Simulation summary

compound & symmetry & measured & theory & result \\
\hline
AlVW2O8 & P2/c & - & r²SCAN+U & density 7.74 g/cm³ \\
FeSi$_{4}$P$_{4}$ & P1 & smallest direct gap = 1.29 eV (powder, diffuse reflectance) & HSE06 & calculated E$_{g}$ (direct) 2.08 eV \\